Computed values

Nb1 S6 Ti1 V1 (Cm, No. 8), uniaxial strain ∥ [010]: -1.5% by rev-vdW-DF2 => atomic volume 18.2 Å³/atom
O8 Si3 Ti1 (P2/m, No. 10), biaxially strained by +1.5% in the (001) plane by rigid-ion Morse (force field) => atomic volume 9.0 Å³/atom
Cd2 Hg2 Se1 Te3 (P3m1, No. 156) by DFT-PBEsol => atomic volume 33.0 Å³/atom
Na3TeF (Pm-3m), +0.5% biaxial strain in the (001) plane by DFT-r2SCAN => atomic volume 20.4 Å³/atom
Al8 Co1 Pt2 Ru5 (I4/mmm, No. 139), biaxially strained by +1% in the (100) plane by CHGNet 0.3.0 (machine-learned potential) => atomic volume 13.7 Å³/atom
B3 Ta3 W1 (R3m, No. 160), uniaxial strain ∥ [0001]: +1.5% by DFT-PBEsol => atomic volume 12.8 Å³/atom
double perovskite Pb₂FeMoO₆ by DFT-PBEsol => atomic volume 12.4 Å³/atom
Te1 Ti2 (P6₃/mmc, No. 194) by HSE03 => atomic volume 19.8 Å³/atom
Y2Cu4As5 (I4/mmm), +0.8% uniaxial strain along [110] by DFT-PBEsol => atomic volume 17.3 Å³/atom
Hf2Zr2NbN5 (R-3m) by HISS => atomic volume 11.4 Å³/atom
Br5 Rb1 Zn2 (C2, No. 5) by WC => atomic volume 31.0 Å³/atom
Re2 S3 Se1 (R3m, No. 160) by r2SCAN+D3(BJ) => atomic volume 18.8 Å³/atom
P1 Te1 U1 (I4/mmm, No. 139) by DFT-PBEsol => atomic volume 22.2 Å³/atom; vs expt.: volume = 23.85 Å³/atom (diffraction)
Al1 Sn4 Tl3 (Cmmm, No. 65) by DFT-PBEsol => atomic volume 26.3 Å³/atom
TaCoAl5 (P4/mmm) by PET-OMat-S (machine-learned potential) => atomic volume 15.5 Å³/atom
Co1 Cs5 O2 Se1 (P4/mmm, No. 123) by DFT-r2SCAN => atomic volume 36.5 Å³/atom
Ca2Fe2N3 (C2/m) by DFT-PBEsol => atomic volume 12.0 Å³/atom
As2 Se5 Sn2 (P-3m1, No. 164) by MACE-MPA-0+D3(BJ) (machine-learned potential) => atomic volume 24.0 Å³/atom
Al1 Au1 Sc1 (P-62c, No. 190), biaxially strained by +0.8% in the (10-10) plane by SG4 => atomic volume 18.3 Å³/atom
Gd1 Si1 Zn1 (P-6m2, No. 187) by MACE-MPA-0 (machine-learned potential) => atomic volume 20.1 Å³/atom
Cs2 F6 Na1 Rh1 (Fm-3m, No. 225) by PET-MAD-S 1.6 (machine-learned potential) => atomic volume 16.6 Å³/atom
Zr5IrIn4 (P4/mmm) by DFT-r2SCAN => atomic volume 21.1 Å³/atom
Br6 K1 La1 Li2 (R3, No. 146) by DFT-HSE06 => atomic volume 31.2 Å³/atom
CuF2 (Pa-3) by BEEF-vdW => atomic volume 11.0 Å³/atom; vs expt.: CuF2 (P21/c): volume = 11.45 Å³/atom (diffraction)
Co3 Fe3 Pd2 (Fmmm, No. 69) by DFT-PBEsol => atomic volume 11.9 Å³/atom
Y2SiCrO8 (I-4) by DFT-r2SCAN => atomic volume 11.4 Å³/atom
As2 B1 Ga3 N2 (Pm, No. 6) by DFT-PBEsol => atomic volume 13.7 Å³/atom
NiAs-type TiTe, at a pressure of 3 GPa by r2SCAN+D3(BJ)-ATM => atomic volume 20.3 Å³/atom; vs expt.: TiTe (P63/mmc) at ambient pressure: volume = 20.34 Å³/atom (diffraction)
Pt3 Ru1 Si4 Zr2 (P-4m2, No. 115), at a pressure of 15 GPa by PET-OMAD-S (machine-learned potential) => atomic volume 14.7 Å³/atom
F8 Ga2 Pd1 (C2/m, No. 12), at a pressure of 4 GPa by rev-vdW-DF2 => atomic volume 11.2 Å³/atom
Br2 Ca1 I2 Rb2 (I4/mmm, No. 139) by PET-MAD-S 1.6 (machine-learned potential) => atomic volume 42.3 Å³/atom
Cl6 Cs1 In1 Pb1 (P312, No. 149), biaxially strained by +1.5% in the (0001) plane by DFT-HSE06 => atomic volume 38.0 Å³/atom